Computed values

- CaRhPtGa2 (P4/nmm), (100) surface, 6.4 Å film: GGA-PBEsol work function 4.14 eV
- SrZn2F6 (P-31m): GGA-PBEsol lowest optical phonon at the zone centre (negative if imaginary) 93.72 cm⁻¹
- Zn₇S₂Se₅ (#8), neutral zinc monovacancy (VZn) (site 6 of 7), simulation box of 42 atoms: GGA-PBEsol (remark: doubtful: the moment doesn't fit the electron count, so bands are partly filled on this k-mesh) net spin moment of the cell 0.755 μB, largest spin moment on one atom 0.085 μB
- dicobalt boride (Co₂B) (#140): r²SCAN density of states within about 0.4 eV of the Fermi level 0.646 states/eV per atom, spin polarisation near the Fermi level -60.14 %, largest spin moment on one atom 1.451 μB; vs experiment: ordered moment 0.8 μB (tetragonal CuAl2-type, for Co)
- MgAgInS3 (Cm): r²SCAN mean distance from S to its 4 nearest neighbours 2.496 Å
- Mg3RuZn8 (P3m1), Cd substituting for Mg (next to 1 Mg, 3 Ru and 12 Zn), 1 in 9: SevenNet-0 (machine-learned potential) substitution energy 0.67 eV
- TaTi3C4 (Pm-3m), Ge substituting for C (next to 2 Ta and 4 Ti), 1 in 16: HSE (remark: doubtful) substitution energy 4.40 eV
- W₆P₅N (#189): mBEEF energy of formation -0.13 eV/atom
- P2S3 (Pmn21), sheet, 3 layers: rVV10 mean electron mass 1.42 m_e
- Ba₃Au₄Al₄ (#121), strontium-for-barium substitution (SrBa), substituted fraction x = 1/9: GGA-PBEsol substitution energy -0.10 eV
- AuAg2S2 (I4/mmm), (101) surface, 7.2 Å film: vdW-DF-C09 calculated band gap 0.00 eV
- In2PSb (P1), Bi substituting for Sb (site 2 of 2), 1 in 9: HSE substitution energy 0.39 eV
- InGa₄AlAs₃N₃ (#1): r²SCAN mean distance from As to its 4 nearest neighbours 2.471 Å
- Al₂V₂O₇ (#15): PBEsol+DMFT largest lasting moment of a d shell in the paramagnet 0.811 μB, largest instantaneous moment of a d shell 1.607 μB
- BaAl4O7 (C2/c), neutral Al vacancy (site 2 of 2), 48-atom cell, from the pure elements: BEEF-vdW (remark: doubtful: it includes the strain energy of another functional's geometry) defect formation energy 12.75 eV
- UCuBi₂ (#129), (100)-oriented surface, 9.0-Å-thick slab: HISS (remark: not the ground state) density of states within about 0.2 eV of the Fermi level 0.294 states/eV per atom, spin polarisation near the Fermi level 10.19 %, largest spin moment on one atom 2.698 μB